Experiment gives K2ReI6 (Pc) a volume of 38.75 Å³/atom (295 K, diffraction). potassium hexaiodorhenate (Fm-3m, No. 225) was studied in DFT (r2SCAN), where its cell volume per atom equals 40.8 Å3/atom. Li3CaSiN3 (P-1) was studied in DFT (r2SCAN), where its cell volume per atom equals 10.2 Å3/atom. Within DFT (r2SCAN), K3TlO3 (P21/c, No. 14) is found to have a cell volume per atom of 20.5 Å3/atom. Within DFT (r2SCAN), Mn3Ni8Sb5 (Pm-3m, No. 221) is found to have a cell volume per atom of 14.5 Å3/atom. SbSF (Cmc21, No. 36) was studied in DFT (r2SCAN), where its cell volume per atom equals 21.8 Å3/atom. NpRh2Sb2 (I4/mmm, No. 139) was studied in DFT (PBE), where its cell volume per atom equals 21.3 Å3/atom. Na2PdH2 (I4/mmm, No. 139) was studied in DFT (r2SCAN), where its cell volume per atom equals 13.9 Å3/atom. nickel dioxide (R-3m, No. 166) was studied in r2SCAN+rVV10, where its cell volume per atom equals 9.7 Å3/atom. Sc2ClF5 (C2/m, No. 12) was studied in r2SCAN+rVV10, where its cell volume per atom equals 15.7 Å3/atom. Within r2SCAN+rVV10, Cs2YGaBr6 (Fm-3m, No. 225) is found to have a cell volume per atom of 37.5 Å3/atom. MgB2C2 (Pnnm, No. 58) was studied in hybrid DFT (HSE06), where its cell volume per atom equals 9.2 Å3/atom. Within DFT (r2SCAN), Dion–Jacobson CsBa2Ta3O10 is found to have a cell volume per atom of 15.6 Å3/atom. Within DFT (r2SCAN), Ta3W6As (P4/nmm, No. 129) is found to have a cell volume per atom of 16.6 Å3/atom. Within DFT (r2SCAN), Ca2NiCoN2 (Pmmm) is found to have a cell volume per atom of 14.8 Å3/atom. Li4CaP2 (R-3m, No. 166) was studied in DFT (r2SCAN), where its cell volume per atom equals 16.6 Å3/atom. Within DFT (r2SCAN), MgZrNi2Sb2 (I-42d, No. 122) is found to have a cell volume per atom of 18.7 Å3/atom. In the lab, BaGeF6 (R-3m) shows a volume of 13.63 Å³/atom (diffraction). barium hexafluorogermanate (R-3m, No. 166) was studied in DFT (r2SCAN), where its cell volume per atom equals 13.9 Å3/atom. In experiments on PbSnO3 (Fd-3m), the volume is 15.39 Å³/atom (diffraction). PbSnO3 (P-31m) was studied in DFT (r2SCAN), where its cell volume per atom equals 23.7 Å3/atom. Within DFT (r2SCAN), minrecordite CaZn(CO3)2 is found to have a cell volume per atom of 10.7 Å3/atom. In experiments on HfCo3B2 (P6/mmm), the volume is 10.27 Å³/atom (diffraction). Within DFT (r2SCAN), HfCo3B2 (P6/mmm, No. 191) is found to have a cell volume per atom of 10.0 Å3/atom. K2OsNbO6 (Fm-3m, No. 225) was studied in DFT (r2SCAN), where its cell volume per atom equals 12.3 Å3/atom. CoInO3 (P63mc, No. 186) was studied in r2SCAN+U, where its cell volume per atom equals 11.3 Å3/atom. TiV2RuP4 (P21212, No. 18) was studied in DFT (r2SCAN), where its cell volume per atom equals 14.3 Å3/atom. NaLaVO4 (P4/nmm, No. 129) was studied in r2SCAN+U, where its cell volume per atom equals 12.8 Å3/atom. Within DFT (r2SCAN), titanium diphosphide (Pnma, No. 62) (no spin) is found to have a cell volume per atom of 14.2 Å3/atom. LuCo2Be4 (P42/mnm, No. 136) was studied in DFT (r2SCAN), where its cell volume per atom equals 11.0 Å3/atom. Experiment gives LiIrF6 (R-3) a volume of 12.60 Å³/atom (diffraction). LiIrF6 (R-3, No. 148) was studied in DFT (PBE), where its cell volume per atom equals 14.1 Å3/atom. ordered Rb0.25K0.75Br (Pm-3m, No. 221) was studied in DFT (r2SCAN), where its cell volume per atom equals 37.6 Å3/atom. Rb2BrCl (R-3m) was studied in DFT (PBE), where its cell volume per atom equals 40.3 Å3/atom. Mg5(BO3)2I4 (P2) was studied in DFT (PBE), where its cell volume per atom equals 25.9 Å3/atom. Within r2SCAN+rVV10, Li2AuCl3 (C2/m, No. 12) is found to have a cell volume per atom of 21.9 Å3/atom. Within DFT (r2SCAN), YRhIr (Cmcm, No. 63) (no spin) is found to have a cell volume per atom of 17.7 Å3/atom.